PBEsol predicts that orthorhombic ZrTi3O8 in #21 (-3% axial strain in the [001] direction) has an electron effective mass m* of 0.65 m_0.
MS2 predicts that CsCl in Pm-3m (-4.5% biaxial strain in the (110) plane) has a softest optical mode frequency at q = 0 (negative if unstable) of 81.27 1/cm.
r2SCAN gives Sc2In2AlN5 in C2/m (+1.5% uniaxial strain along [010], other dimensions held) a calculated band gap of 2.0 eV.
SevenNet-l3i5 (machine-learned potential) predicts that tetragonal Sr2SnTiO6 in #123 (initial space group P4mm) has a formation energy per atom of -2.7 eV per atom.
MACE-MPA-0 (machine-learned potential) predicts that tetragonal HfZrVGeO8 in #82 (remark: without LO-TO splitting) has an ω_max(Γ) of 742 1/cm.
PBE predicts that monoclinic Zr4Si3Ge in #10 has a formation energy per atom of -0.6 eV per atom.
PBEsol gives NiAs-type MoN in P63/mmc (+0.75% biaxial strain in the (0001) plane) a density of states N(E) averaged over approximately EF ± 0.2 eV of 0.466 states/eV per atom, an average vF of 7.043 10⁵ m/s, a strain-induced change in total energy of 2.104 meV atom⁻¹ and a mean in-plane normal stress in the tension-positive convention of 5.114 GPa.
r2SCAN predicts that tetragonal TaNbC2 in #123 has a V/N of 11 Å3/atom.
PBE+D3(BJ) gives rock-salt lutetium monosulfide (-3% equibiaxial strain in (110), other strain components zero) a density of states N(E) averaged over approximately EF ± 0.2 eV of 0.368 states/eV per atom, an average vF of 10.02 10⁵ m/s, a strain-induced change in total energy of 29.48 meV atom⁻¹ and a mean in-plane normal stress in the tension-positive convention of -9.219 GPa.
MACE-MPA-0 (machine-learned potential) gives cubic titanium phosphide in #225 (initial space group C2/m) a V/N of 15 Å3/atom.
r2SCAN predicts that hcp nickel has a V/N of 11 Å3/atom. In experiments on Ni (Fm-3m), the volume is 10.94 Å³/atom (diffraction).
LDA predicts that rhombohedral B2NP in #160 ((0001)-plane biaxial strain: -2.4%) has a lattice strain perpendicular to the (0001) planes of 0.751 %.
LDA predicts that hexagonal manganese telluride in #194 ((0001)-plane biaxial strain: -1.2%) has a V/N of 17 Å3/atom. As measured, unstrained MnTe (Fm-3m) has a volume of 26.73 Å³/atom (diffraction).
PBEsol gives rhombohedral AgNa7O4 in #166 a calculated band gap of 1.0 eV.
PET-OMat-S (machine-learned potential) predicts that half-Heusler niobium iron antimonide (+4.5% [001] uniaxial strain, lateral dimensions fixed) has a strain-induced change in total energy of 30.32 meV atom⁻¹ and an axial stress under uniaxial loading (tensile positive) of 12.04 GPa.
PBEsol predicts that monoclinic SnPtS2Te2 in #10 (remark: doubtful) has an a of 5.614 Å.
PBEsol gives monoclinic AlNbO4 in C2/m (-2.4% uniaxial strain along [100]) a V/N of 12 Å3/atom.
PBE gives PdNi3SiGe3 in Pm a formation energy per atom of -0.3 eV per atom.
MACE-MPA-0 (machine-learned potential) predicts that AgCuCoSn in F-43m has a formation energy per atom of 0.2 eV per atom.
PBE gives tetragonal HgCdSTe in #115 a softest optical mode frequency at q = 0 (negative if unstable) of 15.79 1/cm.
r2SCAN gives orthorhombic HfCoCuAl in #25 a density of states N(E) averaged over approximately EF ± 0.2 eV of 0.636 states/eV per atom and an average vF of 3.827 10⁵ m/s.
PBE0@PBE predicts that monoclinic Ge2SiN4 in #11 has a calculated band gap of 5.2 eV.
r²SCAN+D3(BJ) gives trigonal SnPtTe4 in #156 a V/N of 29 Å3/atom.
PBE predicts that Tb3Co5Si in Imma has a formation energy per atom of -0.2 eV per atom.